First-principles data

formula, space group, case, functional, remark, result
K6SrSi4O12, C2/m, -, DFT-PBEsol, -, theoretical density 2.78 g/cm3; formation energy with respect to competing phases 41 meV per atom
CdZnMn2Te4, I-42m, -, r²SCAN+rVV10, -, theoretical density 5.35 g/cm3; formation energy with respect to competing phases 17 meV per atom; E_coh per atom 3.02 eV atom⁻¹
MoPt2-type VPt2, Immm, -, DFT-r2SCAN, -, theoretical density 16.79 g/cm3; formation energy with respect to competing phases -40 meV per atom; E_coh per atom 5.96 eV atom⁻¹; DOS at the Fermi level 0.55 per eV per atom
Li2CaTiO4, P3121, -, DFT-HSE06, -, calculated energy gap 6.2 eV
Ni-Al compound NiAl3, C2/m, -, DFT-r2SCAN, -, bulk elastic modulus 118 GPa
chalcopyrite MgGeP2, -, (001)-oriented surface, r²SCAN+rVV10, -, E_surf 1.1 J/m^2
MgZnBeTe3 (magnesium zinc beryllium telluride), P31, pH: 7, "a Pourbaix diagram (r²SCAN+rVV10, with tabulated energies of ions and oxides)", -, Pourbaix decomposition energy at pH 7 and 1.23 V 3.78 eV atom⁻¹; atomic fraction lost to dissolution or gas evolution at pH 7 and 1.23 V (excluding O and H) 57 %; volume ratio of oxygen-containing solid products to the parent phase at pH 7 and 1.23 V 0.4
NaCuReCl6 (sodium copper rhenium chloride), P21, -, r²SCAN+rVV10, -, total magnetic moment per atom 0.0 μ_B/atom
TlGd4Al3Ta2O16, P21/c, -, DFT-r2SCAN, the magnetic order is undecided, total magnetic moment per atom 0.0 μ_B/atom
Co10GaB3 (cobalt gallium boride), Fm-3m, -, DFT-r2SCAN, -, total magnetic moment per atom 0.9 μ_B/atom
NaLiMgSiTe4, I-4, (100)-oriented surface, r²SCAN+rVV10, -, ionization potential (IP) 5.7 eV
LiGaAl2O2N2, Pmc21, -, DFT-HSE06, -, calculated smallest direct gap 4.86 eV
Au18Al17TaS36, P-3m1, -, B3LYP, -, volume 21 Å3/atom
KC4Bi2Se, P2/m, -, r²SCAN+rVV10, -, total magnetic moment per atom 0.0 μ_B/atom
MgNi26Pd2In8Ga3N8, Pm, (001)-oriented surface, DFT-r2SCAN, -, r2SCAN molecular adsorption energy of CO2 -0.08 eV
CaSc2Se4 (calcium scandium selenide), P2/m, -, r²SCAN+rVV10, -, modulus of rigidity (G) 35 GPa; Young's modulus of elasticity 86 GPa